We ran r2SCAN meta-GGA on a tetragonal Tl2RaGeTe4(110) slab [I-42m] and found that its ionization potential is 4.62 eV.

When orthorhombic La3Ag3Al2 intermetallic [Pmm2] is calculated with r2SCAN meta-GGA (remark: the magnetic order is undecided), the total magnetic moment per atom is 0.04 Bohr magnetons per atom.

We ran r2SCAN meta-GGA on LaCrCoSi2 [P4/nmm] and found that its maximum local moment m_max is 3.06 Bohr magnetons, its saturation magnetization is 0.00 T, its spin polarization ratio at the Fermi energy (absolute value) is 0.00 % and its lowest energy among non-FM spin configurations, referenced to FM is -109 meV per magnetic atom.

We ran r2SCAN+rVV10 on MgSc2TaS6 [C2/m] and found that its density ρ is 4.01 g/cc, its E_compound − E_competing phases is 37 meV per atom, its E_coh is 5.48 eV per atom and its total DOS at the Fermi energy is 0.19 per eV per atom.

When CrN (Fm-3m) is measured, the formation enthalpy is -117.2 kJ/mol, or -0.6073 eV/atom (298 K). We ran r2SCAN meta-GGA on hexagonal chromium nitride (CrN) [P63/mmc] and found that its ΔHf is -0.84 eV per atom.

When monoclinic S [P2/c] is calculated with r2SCAN+D4, the total magnetic moment per atom is 0.00 Bohr magnetons per atom.

We ran r2SCAN meta-GGA on Ba2HfNb4O9 [P4/mmm] and found that its volume per atom is 13.6 Å³ per atom.

When SiB12C2 [Cm] is calculated with r2SCAN meta-GGA, the shear modulus is 166 GPa and the Young's modulus E is 403 GPa.

When HfFeRh2 [Fm-3m] is calculated with r2SCAN meta-GGA (remark: the magnetic order is undecided), the total magnetic moment per atom is 0.99 Bohr magnetons per atom.

We ran r2SCAN meta-GGA on monoclinic SiB2 [C2/m] (without spin polarization) and found that its volume per atom is 11.5 Å³ per atom.

When triclinic Li10Fe6V(PO4)8 [P1] is calculated with r2SCAN+U, the incompressibility is 91 GPa.

We ran r2SCAN meta-GGA on tetragonal manganese iron nitride (MnFeN2) [I-42d] and found that its total magnetic moment per atom is 0.25 Bohr magnetons per atom.

When a triclinic Cs12TiPb5Sn3S4(11-1) slab [P1] is calculated with r2SCAN+rVV10 (remark: perhaps lowered by a distortion), the surface energy per unit area is 0.20 J/m^2.

When tetragonal aluminum tungsten oxide (Al2WO6) [P42/mnm] is calculated with r2SCAN+U, the incompressibility is 242 GPa.

When hexagonal tungsten molybdenum rhenium carbide (WMo6Re2C9) [P-62m] is calculated with r2SCAN meta-GGA, the shear modulus is 287 GPa and the Young's modulus E is 691 GPa.

When Lu2NiO5 [P-1] is calculated with r2SCAN+U, the maximum local moment m_max is 1.27 Bohr magnetons, the saturation magnetization is 0.00 T and the lowest energy among non-FM spin configurations, referenced to FM is -18 meV per magnetic atom.

We ran r2SCAN+U on monoclinic manganese aluminum zirconium oxide (MnAlZrO5) [P21/c] and found that its ΔHf is -3.08 eV per atom.

We ran r2SCAN meta-GGA on tetragonal molybdenum cobalt silicide (Mo4Co4Si7) [I4/mmm] (without spin polarization) and found that its calculated bandgap energy is 0.00 eV.

We ran G0W0 from r2SCAN, before the exciton on triclinic C14H6N6Se [P-1] and found that its calculated G0W0 band gap without excitonic effects is 1.75 eV.

We ran PBEsol+DMFT at 600 K with J = 0.2 eV on KSrRhNbO6 [Fdd2] (j: 0.2, double counting: following, bands: pbesol, kelvin: 600) and found that its magnetic-ion contribution to the states at the poorer edge of the DMFT gap (0 if there is no gap or a wide band sets it) is 0.00 %.

When CaIr5Si3 [P63/m] is calculated with r2SCAN meta-GGA, the total magnetic moment per atom is 0.00 Bohr magnetons per atom.

When MnFe4In5O15 [Cmcm] is calculated with r2SCAN+U (remark: the magnetic order is undecided), the total magnetic moment per atom is 0.16 Bohr magnetons per atom.

In experiments on Ga2Se3 (Cc), the volume is 24.56 Å³/atom (diffraction). In experiments on Ga2Se3 (phase not stated), the formation enthalpy is -406 kJ/mol (298 K, emf cell). We ran a learned potential, on a structure that the potential relaxed and DFT didn't on orthorhombic gallium selenide (Ga2Se3) [C2221] and found that its volume of the MLFF-optimized structure without DFT optimization is 24.83 Å³ per atom, its energy of formation ΔEf from a machine-learned interatomic potential at the geometry optimized with that potential rather than DFT is -0.666 eV per atom and its energy relative to competing phases from a machine-learning potential, on a geometry optimized with the potential but not with DFT is 83 meV per atom.

We ran r2SCAN+rVV10 on tetragonal scandium indium selenide (ScIn3Se6) [P-4m2] and found that its ΔHf is -0.99 eV per atom.